Simulation summary

tetragonal ordered Mg0.5Zn0.5O in P-4m2, under +3% shear between [100] and [001]; LDA; calculated smallest direct gap: 2.065 eV [lab value: Mg0.5Zn0.5O (alloy, P63mc): band gap = 4.5 eV (film)]
trigonal Nb2O3Se in P3m1, under biaxial strain of -3% in the (0001) plane; PBE+D3(BJ); DOS within ~0.2 eV of E_F: 1.114 states/eV per atom; total energy per atom referenced to zero strain: 34.17 meV per atom; average of the two in-plane principal stresses (tension taken as positive): -12.40 GPa
In5N2As3 in C2, -1% biaxial strain in the (001) plane; PBEsol; total energy per atom referenced to zero strain: 1.638 meV per atom; average of the two in-plane principal stresses (tension taken as positive): -1.182 GPa
trigonal CaHfMoO6 in P312; PBEsol; ΔE_f: -2.85 eV atom⁻¹